First-principles data

When the (100) surface of CsCuGeSe3 (space group #90) is calculated with r2SCAN, the ionization potential (IP) is 4.81 eV. When the (110) surface of zinc-blende AlSb is calculated with r2SCAN, the ionization potential (IP) is 5.08 eV. Experiment gives it an ionisation energy of 5.22 eV ((110) face). When the (100) surface of LiAgBi2O4 (space group Iba2) is calculated with r2SCAN+rVV10, the ionization potential (IP) is 3.88 eV. We ran r2SCAN on the (010) surface of wolframite-type ScNbO4 and found that its ionization potential (IP) is 7.33 eV. When the (11-1) surface of Cs2SiTe3 (space group #12) is calculated with r2SCAN+rVV10, the ionization potential (IP) is 4.19 eV. When the (001) surface of KSbS2 (space group #15) is calculated with r2SCAN+rVV10, the ionization potential (IP) is 4.86 eV. We ran r2SCAN on the (001) surface of Be2PO3N (space group P21/m) and found that its ionization potential (IP) is 6.89 eV. We ran r2SCAN+rVV10 on the (010) surface of Li2Zn2InGa5As8 (space group #25) and found that its ionization potential (IP) is 4.51 eV. When the (0001) surface of Pb3Bi2Te6 (space group #166) is calculated with r2SCAN+rVV10, the ionization potential (IP) is 5.38 eV. We ran r2SCAN+rVV10 on the (110) surface of chalcopyrite MgSiN2 (space group #122) and found that its ionization potential (IP) is 5.51 eV. We ran r2SCAN on the (111) surface of PdF2-type NiF2 and found that its ionization potential (IP) is 7.38 eV. We ran r2SCAN on the (001) surface of GeSiTe3 (space group #5) and found that its ionization potential (IP) is 5.33 eV.